Calculated properties

At the HSE06 level, Pt3Cd [P4/mmm] shows a bulk modulus of 209 GPa.

According to evGW0@r2SCAN, ordered Rb0.5K0.5Br [R-3m] has a calculated smallest direct gap of 7.534 eV.

According to HSE06, CoPt2Ni [P2/m] has a calculated band gap of 0.00 eV.

According to PBEsol, CaInO6I [P312] has an elastic constant C13 of 50.50 GPa, an elastic constant C33 of 101.2 GPa, an elastic constant C44 of 38.65 GPa, a Poisson's ratio (Hill average) of 0.296, a longitudinal speed of sound in a polycrystal of 5.475 km/s and a transverse speed of sound in a polycrystal of 2.945 km/s.

At the PBEsol level, Rb3Br2Cl [Cmcm] (remark: without LO-TO splitting) shows a top optical phonon of 117 cm-1.

According to HSE06, Ti2V3 [Fmmm] has a lowest optical phonon at the zone centre (negative if imaginary) of -75.37 cm⁻¹.

At the r2SCAN level, Li2YBiTe4 [P2/m] shows a volume of 29.5 Å³/atom.

According to rVV10, VZr2Se5S [Cm] has an energy of formation of -1.10 eV/atom.

According to PBEsol+SOC, MgYCu2 [Fm-3m] has a density of states within about 0.2 eV of the Fermi level of 0.807 states/eV per atom.

According to PBEsol, PtCu2Al [I-4m2] has a volume of 12.9 Å³/atom.

At the PET-OMat-S+D3(BJ) (machine-learned potential) level, Sc2Br4ICl [Cm] shows an energy of formation of -2.01 eV/atom.

According to r2SCAN, LiBSiO4 [I-4] has an energy of formation of -2.81 eV/atom.

At the HSE06 level, ordered In0.75Al0.25As0.5P0.5 [Pmm2] shows a density of 4.737 g/cm³, a mean distance to the nearest neighbour of 2.496 Å, a lattice constant a of 4.172 Å, a lattice constant b of 8.323 Å, a lattice constant c of 5.888 Å and a mean distance from P to its 4 nearest neighbours of 2.524 Å.

According to BEEF-vdW, NaAlSe2 [P-3m1] has a lowest optical phonon at the zone centre (negative if imaginary) of 75.66 cm⁻¹.

As measured, unstrained MgSiN2 (wurtzite-type superstructure, orthorhombic, Pna21) has a band gap of 5.6 eV (powder, X-ray absorption and emission spectroscopy). According to GLLB-SC, chalcopyrite MgSiN2 [I-42d] (+1.5% [110] uniaxial strain) has a calculated band gap of 6.55 eV.

At the PBEsol level, ZrVAu [P4/nmm] (under 2.5 GPa pressure) (remark: without LO-TO splitting) shows a top optical phonon of 296 cm-1.

According to PET-OMat-S (machine-learned potential), YScPd2 [Fm-3m] has a longitudinal speed of sound in a polycrystal of 4.222 km/s, a transverse speed of sound in a polycrystal of 1.805 km/s and an elastic Debye temperature of 223.6 K.

At the r2SCAN level, AlLaZnIn2 [I4mm] shows a volume of 23.3 Å³/atom.

At the LDA level, GeH3Cl [Cmc21] shows a lowest optical phonon at the zone centre (negative if imaginary) of 58.32 cm⁻¹.

At the SG4 level, MoAlN2 [I41/amd] shows a calculated band gap of 0.00 eV.

According to HSE06, Sb4AlNAs4 [I-4] (+0.5% [110] uniaxial strain) has a volume of 24.5 Å³/atom.

At the r2SCAN level, PtAl3 [P63/mmc] shows a volume of 15.8 Å³/atom.

At the r2SCAN+D3(BJ) level, ordered SnS0.5Se1.5 [Pmn21] shows a volume of 25.5 Å³/atom.

At the MEAM (force field) level, MnNi7 [Fm-3m] (biaxially strained by -1.5% in the (001) plane) (remark: without LO-TO splitting) shows a top optical phonon of 339 cm-1.

At the PBEsol level, Rb2OsO2F4 [C2/m] (applied [010]–[100] shear of +2.25%) (remark: without LO-TO splitting) shows a top optical phonon of 934 cm-1.

At the r2SCAN level, PdInSn [F-43m] shows a lowest optical phonon at the zone centre (negative if imaginary) of 125.5 cm⁻¹.

According to rVV10, ordered YInSe0.5S2.5 [Cm] has an energy of formation of -1.38 eV/atom.

At the SevenNet-l3i5 (machine-learned potential) level, B2NP [I-42d] shows a bulk modulus of 217 GPa.

According to vdW-DF-cx, CsSrCO3F [P-6m2] (remark: doubtful) has a hole mass (harmonic mean over directions) of 2.117 m_e.

At the LDA level, chalcopyrite CuBTe2 shows an elastic constant C13 of 65.70 GPa, an elastic constant C33 of 126.1 GPa, an elastic constant C44 of 63.19 GPa, a Poisson's ratio (Hill average) of 0.262, a longitudinal speed of sound in a polycrystal of 4.774 km/s and a transverse speed of sound in a polycrystal of 2.709 km/s.

Measurements on unstrained SnS (Pnma) find a band gap of 1.06 eV (single crystal, 300 K, indirect, XPS and IPES). According to HISS, SnS [P63mc] (constrained to the SnSe lattice) has a calculated band gap of 1.01 eV.

At the optB88-vdW level, SnHfS2Se2 [P3m1] (remark: doubtful: it includes the strain energy of another functional's geometry) shows an energy of formation of -1.00 eV/atom.